First-principles data

1. Zn2MgSrHF7 (Amm2, #38): mBEEF (remark: doubtful: it includes the strain energy of another functional's geometry) ΔE_f -2.81 eV/atom
2. BaCuGa (P4/nmm): optB88-vdW mean density of states in a window of roughly ±0.2 eV centred on E_F 0.740 states/eV per atom
3. Zn2SnTe2Se2 (P2): PET-MAD-S 1.6 (machine-learned potential) average volume per atom 28.9 Å³/atom
4. ZrBi2PbO6 (R3, #146): DFT-PBEsol Debye temperature from elastic constants 175.3 K
5. In3MgBa2 (Cm, #8): DFT-HSE06 mean density of states in a window of roughly ±0.2 eV centred on E_F 0.414 states/eV per atom, VRH shear modulus G 21.90 GPa, Hill-averaged Young's modulus 53.11 GPa, Hill-averaged Poisson ratio 0.213, polycrystalline longitudinal sound velocity 3.342 km/s, v_t (polycrystal) 2.019 km/s
6. Hf2C (Fd-3m): DFT-PBEsol bulk elastic modulus 156 GPa
7. Ga2NAs (P-4m2), +4.5% shear strain between [110] and [001]: DFT-r2SCAN lowest optical phonon frequency at Γ (imaginary shown as negative) 68.64 cm-1
8. Fe2NbZr (P4/mmm, #123): PBEsol+DMFT largest screened d-shell local moment in the paramagnetic phase 0.711 μ_B, maximum equal-time d-shell moment 1.854 μ_B, quasiparticle mass renormalization 2.049
9. ZnCdMg2O4 (R3m, #160), +2% uniaxial strain along [0001]: DFT-r2SCAN average volume per atom 10.4 Å³/atom
10. half-Heusler IrTiSb: AM05 bulk elastic modulus 174 GPa
11. HfTi2C2N (P3m1): DFT-r2SCAN average volume per atom 10.7 Å³/atom
12. CdAgCaSi2 (I-4m2, #119): DFT-HSE06 ΔE_f -0.24 eV/atom
13. cyanogen (Pbca, #61), at 1 GPa: rVV10 average volume per atom 14.6 Å³/atom
14. ZnMo (P2_1/m, #11): DFT-PBEsol mean density of states in a window of roughly ±0.2 eV centred on E_F 0.446 states/eV per atom, mean Fermi velocity ⟨v_F⟩ 4.221 10⁵ m/s, ħω_p (directional average) 4.351 eV, orientation-averaged ρλ product 14.06 10⁻¹⁶ Ω m²
15. ZnPb2Cd2Se5 (R3m, #160), on the lattice of Cd2Hg2ZnSe5: DFT-PBEsol (remark: without LO-TO splitting) highest optical phonon frequency at Γ 241 cm-1
16. GaAlNAs (P3m1): r²SCAN+D3(BJ)-ATM ρλ along the c-axis 102.9 10⁻¹⁶ Ω m²
17. CuPdSb2 (P-3m1, #164), on the lattice of PdAuSb2: HISS theoretical electronic band gap 0.00 eV
18. Ga3ZnZr3Ge2 (P-62m, #189): DFT-HSE06 mean density of states in a window of roughly ±0.2 eV centred on E_F 0.412 states/eV per atom
19. In3NAs2 (P3m1, #156), +3% uniaxial strain along [0001], other dimensions held: DFT-PBEsol mean density of states in a window of roughly ±0.2 eV centred on E_F 0.155 states/eV per atom, ħω_p (directional average) 1.534 eV, ab-plane unscreened plasma frequency 1.717 eV, c-axis unscreened plasma energy 1.077 eV, orientation-averaged ρλ product 83.06 10⁻¹⁶ Ω m², bulk resistivity × MFP, basal plane 66.90 10⁻¹⁶ Ω m²
20. silver aluminum selenide (P4_2/m, #84): DFT-PBEsol theoretical electronic band gap 2.29 eV [experiment: AgAlSe2 (chalcopyrite, I-42d): band gap = 2.55 eV]
21. Cu4SrP2 (R-3m, #166): HSE12s average volume per atom 16.1 Å³/atom
22. Zr4AuCu (I422): MACE-MPA-0 (machine-learned potential) VRH shear modulus G 18.52 GPa, Hill-averaged Young's modulus 52.57 GPa, second-order elastic constant C11 136.2 GPa, second-order elastic constant C12 110.3 GPa, second-order elastic constant C13 85.77 GPa, second-order elastic constant C33 147.6 GPa
23. CuNiZn (Imma, #74): DFT-HSE06 (remark: doubtful: it includes the strain energy of another functional's geometry) ΔE_f 0.06 eV/atom
24. indium sulfide (R-3m, #166): rVV10 (remark: doubtful: it relaxed to a cell whose proportions differ from the given one's by over 8%) average volume per atom 23.1 Å³/atom [experiment: In2S3 (R-3c): volume = 21.83 Å³/atom (diffraction)]
25. Pb2PtCaO6 (Cmmm, #65), +4.5% uniaxial strain along [100]: DFT-r2SCAN theoretical electronic band gap 0.00 eV
26. SnLi2SSe2 (Imm2, #44): LC-ωPBE theoretical E_g^dir 6.772 eV, VRH shear modulus G 14.57 GPa, Hill-averaged Young's modulus 38.34 GPa, Hill-averaged Poisson ratio 0.316, polycrystalline longitudinal sound velocity 3.776 km/s, v_t (polycrystal) 1.958 km/s
27. Ti2GeO (R3m, #160): DFT-r2SCAN theoretical electronic band gap 0.00 eV
28. Ta4GeSn3 (Cmmm): DFT-HSE06 (remark: without LO-TO splitting) highest optical phonon frequency at Γ 221 cm-1
29. B4N2AsP (Pm, #6), at 1.5 GPa: DFT-r2SCAN maximum first-shell As–neighbour separation r_max 2.026 Å, volumetric change -0.698 %
30. Rh3Sc2Ca (P4/mmm, #123), on the lattice of CaSc2Pt3: DFT-r2SCAN lowest optical phonon frequency at Γ (imaginary shown as negative) 69.56 cm-1
31. Mg2CaTe3 (P-3m1, #164): DFT-r2SCAN ΔE_f -1.28 eV/atom
32. SnLaRbBr6 (P312, #149), +2% biaxial strain in the (11-20) plane, other dimensions held: PET-OMat-S (machine-learned potential) E(ε) − E(0) 2.091 meV per atom, ⟨σ_∥⟩ (tension positive) 0.363 GPa